First-principles data

Calculations on MgNi2B2 (space group C2/c) with DFT (r2SCAN) yield an enthalpy of formation of -0.26 eV atom⁻¹.
With r²SCAN+U, we obtain for BaGd2NiO5 (space group Immm, no. 71) a maximum spin polarization of the current over all directions of 0.0 %, a max. AM spin splitting of 0.00 eV and an average altermagnetic (AM) splitting of opposite-spin bands of 0.000 eV.
Calculations on F4INaPb2 (space group P4mm, no. 99) with HSE06+D3 yield an enthalpy of formation of -2.18 eV atom⁻¹.
Calculations on GeMn6Ru (space group Fm-3m, no. 225) with DFT (r2SCAN) yield a density of 7.45 g/cm³, an energy relative to competing phases of 52 meV atom⁻¹, a cohesive energy per atom of 3.79 eV atom⁻¹ and a density of states at the Fermi energy of 0.63 per eV per atom.
With hybrid DFT (HSE06), we obtain for Ba2ClSb (space group Pnma, no. 62) a theoretical Eg of 1.65 eV.
In the lab, Br3OP (phase not stated) shows a density of 3.342 g/cm³ (194 K). Calculations on Br3OP (space group Pnma, no. 62) with HSE06+D3 yield a theoretical minimum direct band gap of 4.70 eV and a density of 3.33 g/cm³.
With DFT-PBE, we obtain for CuLiMoO4 (space group I-4, no. 82) a magnetic moment per atom of 0.00 μ_B/atom.
With hybrid DFT (HSE06), we obtain for Mg3P4Sr3 (space group Cmc21, no. 36) a theoretical Eg of 2.00 eV.
With r²SCAN+rVV10, we obtain for FeKSe2 (space group C2/c, no. 15) a magnetic moment per atom of 0.00 μ_B/atom.
With DFT-PBE, we obtain for InPu3Ru2 (space group P4/mmm, no. 123) a magnetic moment per atom of 2.39 μ_B/atom.
As measured, Sn2P2S6 (P21/c) has a volume of 22.66 Å³/atom (diffraction). Calculations on Sn2P2S6 (space group P21/c) with r²SCAN+rVV10 yield a volume of 23.0 A^3/atom.
With DD-r²SCANH with spin-orbit coupling, we obtain for NaGaO2 (space group R-3m) a theoretical Eg of 6.69 eV.